In4PAs3 in Pmn21, neutral As vacancy (site 2 of 3), 32-atom cell, from the pure elements; LDA (remark: doubtful: it includes the strain energy of another functional's geometry); formation energy 2.44 eV
CaScBi2 in R-3m, (11-20) surface plane, 12.7 Å thick; r²SCAN; work function 4.43 eV
Fe2CoPd3Ni2 in R3m, Li substituting for Ni (next to 3 Fe, 6 Ni and 3 Pd), 25% Li; r²SCAN; density of states within about 0.4 eV of the Fermi level 0.843 states/eV per atom; spin polarisation near the Fermi level -62.28 %; net spin moment of the cell 19.41 μB; largest spin moment on one atom 3.075 μB
Cu2SiS3 in Cmc21, Te substituting for S (next to 3 Cu and 1 Si), 1 in 18; r2SCAN+D4; calculated widest gap near the Fermi level 1.391 eV; calculated gap between filled and empty levels 1.391 eV; vs experiment: undoped Cu2SiS3 (Cc): band gap = 2.56 eV (powder)
Cs2Ca2PSb in P4mm; mBJ; calculated band gap 2.46 eV
Ti6NO in R-3, neutral N vacancy, 32-atom cell; HSE06; density of states within about 0.4 eV of the Fermi level 0.381 states/eV per atom
Ag2HgSnS3Se in Cm, Cl_S (site 1 of 2), substitution level 1/12; r²SCAN; lattice constant a 8.475 Å; lattice constant b 8.213 Å; lattice constant c 7.338 Å; mean distance from the doped site to its 4 nearest neighbours 2.962 Å; change in volume per atom 2.352 %
Sc3GeS2 in P-3m1, (11-20) surface, 7.4 Å film; r2SCAN+SOC (remark: doubtful: it includes the strain energy of another functional's geometry); surface energy 1.30 J/m²
Mg3Y3Ir2Zn in P31m, neutral Zn interstitial, 27-atom cell; optB88-vdW; density of states within about 0.4 eV of the Fermi level 0.629 states/eV per atom
WMoRu6 in P-3m1; PBEsol (remark: without LO-TO splitting); highest zone-center phonon 260 cm⁻¹
Mg2Cd3STe4 in Cm, (010) surface, 4.5 Å film; r²SCAN; surface energy 0.29 J/m²
BaInAs in Pnma, (100) surface plane, 7.8 Å thick; LDA (remark: doubtful); density of states within about 0.2 eV of the Fermi level 0.401 states/eV per atom
Cr3Co in Cmcm, (001) surface plane, 8.0 Å thick; r²SCAN (remark: doubtful: it includes the strain energy of another functional's geometry); surface energy 2.96 J/m²
Pt2NiCu5 in Pmmm, neutral Cu vacancy (site 3 of 4), 32-atom cell; vdW-DF-cx; density of states within about 0.4 eV of the Fermi level 0.959 states/eV per atom
Au7In6Sn2 in R3, Ge_In (11-fold site), substitution level 1/12; MACE-MPA-0 (machine-learned potential); substitution energy 0.44 eV
ferroelectric LiTaO3 in R3c, Sb substituting for Ta, 1 in 14; rev-vdW-DF2; calculated widest gap near the Fermi level 3.880 eV; calculated gap between filled and empty levels 3.880 eV; vs experiment: undoped LiTaO3 (R3c): band gap = 4.8 eV (powder, UV-vis diffuse reflectance)